crystal & symmetry & theory & volume [Å³/atom] & measured \\
\hline
Li2SbNbO6 & R3 & DFT-PBE & 10.7 & - \\
KRb3Ni2O4 & Amm2 & SevenNet-0+D3(BJ) (machine-learned potential) & 21.8 & - \\
CaTe2 & Pa-3 & DFT (r2SCAN) & 36.3 & - \\
tetragonal BiBr$_{2}$O$_{8}$Sb$_{3}$Y$_{2}$ & I4mm, #107 & DFT-PBEsol & 16.1 & - \\
trigonal CdCl$_{6}$PbSn & P312, #149 & DFT-PBEsol & 27.9 & - \\
diamond cubic Si & Fd-3m & DFT (r2SCAN) & 20.1 & volume = 20.02 Å³/atom (300 K, diffraction) \\
In3P2Sb & P3m1 & PET-OMAD-S (machine-learned potential) & 28.2 & - \\
orthorhombic As$_{2}$GaIn$_{2}$Sb & Imm2, #44 & DFT (r2SCAN) & 28.5 & - \\
pyrite-type RhSe2 & Pa-3 & DFT-PBE & 18.8 & volume = 17.84 Å³/atom (diffraction) \\
Sc3In2GaN6 & C2/m & DFT-PBEsol & 11.3 & - \\
triclinic AlAsIn$_{4}$P$_{3}$Sb & P1, #1 & PBEsol+D3 & 26.3 & - \\
orthorhombic CoMo$_{2}$Si$_{8}$W & Immm, #71 & DFT (r2SCAN) & 13.0 & - \\
tetragonal AgH$_{4}$InNa$_{2}$O$_{4}$ & I-42m, #121 & DFT-PBE & 12.5 & - \\
trigonal AlIn$_{3}$Se$_{3}$Te & P3m1, #156 & PET-OMAD-S+D3(BJ) (machine-learned potential) & 27.8 & - \\
orthorhombic Hf$_{2}$TiY$_{2}$Zr$_{3}$ & Fmm2, #42 & DFT-PBE & 24.2 & - \\
rhombohedral BeP$_{2}$Si & R3m, #160 & DFT-PBEsol & 16.5 & - \\
NbWSe4 & C2/m & rev-vdW-DF2 & 21.2 & - \\
orthorhombic CrMoO$_{12}$W$_{2}$ & Amm2, #38 & PET-MAD-S 1.6 (machine-learned potential) & 14.0 & - \\
cubic BiFeV & F-43m, #216 & SevenNet-0 (machine-learned potential) & 17.6 & - \\
alpha-quartz O$_{2}$Si & P3$_{2}$21, #154 & DFT-PBEsol & 12.8 & volume = 12.58 Å³/atom (298 K, diffraction) \\
orthorhombic AsCu$_{3}$P & Pmm2, #25 & DFT-PBE & 16.9 & - \\
trigonal B$_{2}$PSb & P3m1, #156 & DFT-PBEsol & 14.6 & - \\
orthorhombic AgAu$_{2}$CuSn$_{2}$ & Immm, #71 & PET-MAD-S 1.6 (machine-learned potential) & 19.3 & - \\
cubic GaLi$_{2}$Rh & F-43m, #216 & DFT-PBEsol & 13.1 & volume = 13.72 Å³/atom (diffraction) \\